Calculated properties

Formula  Space group  System  Method  Remark  Result  experiment
GaGeSe  R-3m  at 600 K  r2SCAN+rVV10  -  a-axis lattice thermal conductivity 9.2 W/mK; b-axis lattice thermal conductivity 9.2 W/mK; lattice part of the thermal conductivity along c 1.1 W/mK  -
Ba2Ca2BiSbO  I4mm  at T = 300 K  r2SCAN+rVV10  -  phonon thermal conductivity 2.7 W/mK; isotopically pure κ_ph 2.7 W/mK; lattice thermal conductivity of a polycrystal with 100 nm grains 1.8 W/mK; thermal diffusivity of the lattice 2.1 mm²/s; C_V per unit volume 1.30 MJ/(m³ K); heat-capacity-weighted anharmonic phonon linewidth as a percentage of frequency 3.7  -
CaSc2S4  Pnma  at T = 300 K  r2SCAN  -  phonon thermal conductivity 3.4 W/mK; isotopically pure κ_ph 3.5 W/mK; lattice thermal conductivity of a polycrystal with 100 nm grains 2.7 W/mK; thermal diffusivity of the lattice 1.9 mm²/s; C_V per unit volume 1.81 MJ/(m³ K); heat-capacity-weighted anharmonic phonon linewidth as a percentage of frequency 1.7  -
MnCr2Se6  C2/m  at T = 600 K  r2SCAN+rVV10  metallic, and in good metals electrons carry most of the heat; the lattice part leaves out scattering by electrons, so may be too high  phonon thermal conductivity 3.1 W/mK; isotopically pure κ_ph 3.2 W/mK; lattice thermal conductivity of a polycrystal with 100 nm grains 2.5 W/mK; thermal diffusivity of the lattice 1.6 mm²/s; C_V per unit volume 1.99 MJ/(m³ K); heat-capacity-weighted anharmonic phonon linewidth as a percentage of frequency 2.6  -
CoSc2IrO8  Cmmm  at T = 300 K  r2SCAN+U  -  phonon thermal conductivity 9.4 W/mK; isotopically pure κ_ph 9.4 W/mK; lattice thermal conductivity of a polycrystal with 100 nm grains 6.5 W/mK; thermal diffusivity of the lattice 3.4 mm²/s; C_V per unit volume 2.80 MJ/(m³ K); heat-capacity-weighted anharmonic phonon linewidth as a percentage of frequency 2.3  -
Mg2MnNb2O8  C2/c  at T = 600 K  r2SCAN+U  -  phonon thermal conductivity 2.8 W/mK; isotopically pure κ_ph 2.8 W/mK; lattice thermal conductivity of a polycrystal with 100 nm grains 2.5 W/mK; thermal diffusivity of the lattice 0.83 mm²/s; C_V per unit volume 3.35 MJ/(m³ K); heat-capacity-weighted anharmonic phonon linewidth as a percentage of frequency 4.2  -
MgHgZn2Se4  I-42m  at 300 K  r2SCAN+rVV10  -  phonon thermal conductivity 2.4 W/mK; isotopically pure κ_ph 2.5 W/mK; lattice thermal conductivity of a polycrystal with 100 nm grains 1.6 W/mK; thermal diffusivity of the lattice 1.5 mm²/s; C_V per unit volume 1.58 MJ/(m³ K); heat-capacity-weighted anharmonic phonon linewidth as a percentage of frequency 2.3  -
Sr2Mn2SnO8  C2/m  at T = 600 K  r2SCAN+U  -  phonon thermal conductivity 5.3 W/mK; isotopically pure κ_ph 5.3 W/mK; lattice thermal conductivity of a polycrystal with 100 nm grains 3.9 W/mK; thermal diffusivity of the lattice 1.9 mm²/s; C_V per unit volume 2.87 MJ/(m³ K); heat-capacity-weighted anharmonic phonon linewidth as a percentage of frequency 2.6  -
titanium(III) oxychloride  Pmmn  at T = 600 K  r2SCAN+U+rVV10  -  a-axis lattice thermal conductivity 5.8 W/mK; b-axis lattice thermal conductivity 7.8 W/mK; lattice part of the thermal conductivity along c 0.75 W/mK  -
titanium dioxide(B)  C2/m  at T = 300 K  r2SCAN  -  a-axis lattice thermal conductivity 7.5 W/mK; b-axis lattice thermal conductivity 10 W/mK; lattice part of the thermal conductivity along c 6.7 W/mK  TiO2 (P42/mnm): thermal conductivity = 9.3 W/(m K) (along c, 295 K, time-domain thermoreflectance); TiO2 (tetragonal): thermal conductivity = 8.4 W/(m K) (single crystal, in the basal plane, 298 K)
Gd3CuSnS7  P63  at T = 600 K  r2SCAN  -  phonon thermal conductivity 0.67 W/mK; isotopically pure κ_ph 0.68 W/mK; lattice thermal conductivity of a polycrystal with 100 nm grains 0.60 W/mK; thermal diffusivity of the lattice 0.36 mm²/s; C_V per unit volume 1.86 MJ/(m³ K); heat-capacity-weighted anharmonic phonon linewidth as a percentage of frequency 4.9  -
MgZnGe2O6  C2/c  at T = 300 K  r2SCAN  -  a-axis lattice thermal conductivity 4.8 W/mK; b-axis lattice thermal conductivity 4.5 W/mK; lattice part of the thermal conductivity along c 6.5 W/mK  -